Sc2GeSe (R-3m) by HSE06 (remark: without LO-TO splitting) => maximum zone-center phonon frequency (no LO-TO splitting) 264 cm-1
HfZn2 (P-3m1) by PET-OMAD-S (machine-learned potential) => formation energy per atom -0.16 eV atom⁻¹
scandium sulfide (Sc3S2) (R-3m, #166), +2.4% [0001] uniaxial strain by PBEsol => V/N 19.0 Å³ per atom
intermetallic LaPdGaZn (R3m, #160) by r2SCAN => phonon-limited basal-plane resistivity at room temperature 52.00 μΩ·cm, c-axis resistivity due to electron-phonon scattering at room temperature 128.0 μΩ·cm, λe-ph 1.236, electron mean free path λ (300 K) 2.178 nm
intermetallic BaZn3Ga (I4mm, #107) by LDA => density of states within about 0.2 eV of the Fermi energy 0.617 states/eV per atom
MgGa2SeS2Te (P1, #1) by HSE06 (remark: doubtful: it includes the strain energy of another functional's geometry) => enthalpy of mixing ΔH_mix from the P1 end members MgGa2Se3Te and MgGa2S3Te 1.879 meV per atom
SbF3 (Ama2, #40), under an applied pressure of 1 GPa by HSE06+D3 => calculated Eg^dir 6.118 eV
intermetallic TaVIr6Al4 (I4/mmm, #139), +1.2% [001] uniaxial strain by r2SCAN => calculated band gap 0.00 eV
copper gallium sulfide (CuGaS2) (P-4m2, #115), with the lattice vectors of CuGaSe2 by PET-OMAD-S+D3(BJ) (machine-learned potential) => lowest optical-branch frequency at the BZ center (negative for an imaginary mode) 85.04 cm-1
YCd2 (P6/mmm) by BEEF-vdW => formation energy per atom -0.30 eV atom⁻¹
intermetallic MgCuGa (I4mm, #107) by PBEsol => lowest optical-branch frequency at the BZ center (negative for an imaginary mode) 157.5 cm-1
calcium platinum selenide (Ca2PtSe) (R-3m, #166) by PBEsol => lowest optical-branch frequency at the BZ center (negative for an imaginary mode) 89.53 cm-1
NiSiO3 (R3c, #161) by LDA (remark: doubtful) => electron effective mass 4.22 m0
intermetallic Ta2W2Ti (I4mm, #107) by HSE12s => V/N 16.8 Å³ per atom
Nb8AsP7 (Cmm2, #35), +0.8% (010) biaxial strain by PBEsol => V/N 15.9 Å³ per atom
Ti2Te (P63/mmc), on the lattice of Pt2Te by r2SCAN => calculated band gap 0.00 eV
CdAgCu (I4mm) by PET-OMAD-S (machine-learned potential) (remark: doubtful: it relaxed to a cell whose proportions differ from the given one's by over 8%) => V/N 15.8 Å³ per atom
cobalt sulfide (CoS) (P4/nmm, #129) by r²SCAN+D3(BJ) => a-axis length 3.605 Å, c lattice constant 4.810 Å, density 4.834 g/cm³, mean nearest-neighbour distance 2.155 Å, mean Co–neighbor distance (4 nearest neighbors) 2.155 Å [expt.: CoS (P63/mmc): density = 5.95 g/cm³]
CoPt (P4/nmm), on the lattice of RuPt by MS-PBEl => density of states within about 0.2 eV of the Fermi energy 0.830 states/eV per atom, average vF 4.098 10⁵ m/s, spin polarization around the Fermi energy -52.00 %, maximum site-projected spin moment 2.065 μB [expt.: CoPt (P4/mmm): ordered moment = 1.7 μB (for Co, on a powder)]
intermetallic Sc4MgAg (P4/mmm, #123) by LDA (remark: doubtful: it relaxed to a cell whose proportions differ from the given one's by over 8%) => formation energy per atom -0.09 eV atom⁻¹
Li2ThGeSe4 (P2/m, #10) by r2SCAN => V/N 23.7 Å³ per atom
CuNCO (Cmcm, #63) by PBE0 => calculated Eg^dir 4.274 eV
NbW3 (P4/mmm) by PET-OMAD-S (machine-learned potential) (remark: without LO-TO splitting) => maximum zone-center phonon frequency (no LO-TO splitting) 251 cm-1
CuGaSeTe (Cc, #9) by GW (G₀W₀@PBE) => calculated band gap 0.85 eV [expt.: CuGaSeTe (I-42d): band gap = 1.5 eV (film, optical transmittance and reflectance)]